Calculated properties

* TiMoTe<sub>4</sub> [No. 187]: rVV10 lattice parameter a 3.693 Å, c lattice constant 13.96 Å, crystal density 6.590 g/cm3, average nearest-neighbor distance 2.791 Å, minimum first-shell coordination distance d<sub>min</sub> of Mo 2.783 Å, distance from Mo to its farthest first-shell neighbor 2.783 Å
* PdNiGe2 [P21/m]: LDA ΔH<sub>f</sub> -0.38 eV per atom
* CaO, +2% biaxial strain in the (001) plane: GGA-PBE E(ε) − E(0) 6.973 meV atom⁻¹, mean in-plane stress (negative in compression) 3.980 GPa
* In<sub>2</sub>AlP<sub>3</sub> [No. 156]: GGA-PBEsol V/N 23.7 Å³ per atom
* FeCo<sub>3</sub> [No. 221]: WC ΔH<sub>f</sub> 0.02 eV per atom
* InGaO<sub>3</sub> [No. 194]: r²SCAN V/N 11.6 Å³ per atom [measured: volume = 11.42 Å³/atom (diffraction)]
* AgH<sub>4</sub>BiO<sub>4</sub> [No. 10]: MACE-MPA-0+D3(BJ) (machine-learned potential) ΔH<sub>f</sub> -1.01 eV per atom
* Hg2Nb2O7 [Fd-3m], +1% biaxial strain in the (001) plane: MACE-MPA-0 (machine-learned potential) E(ε) − E(0) 1.695 meV atom⁻¹, mean in-plane stress (negative in compression) 1.943 GPa